Computed values

[r²SCAN] AgPtTi6 [Pm-3]: density = 7.533 g/cm³, mean distance to the nearest neighbour = 2.566 Å, lattice constant a = 5.067 Å, mean distance from the Ti site to its 14 nearest neighbours = 2.944 Å
[GGA-PBEsol] IrGe [P63/mmc]: elastic Debye temperature = 304.0 K; vs expt.: IrGe (Pnma): Debye temperature 160 K (polycrystal, calorimetric, T^3 term of normal-state low-temperature heat capacity)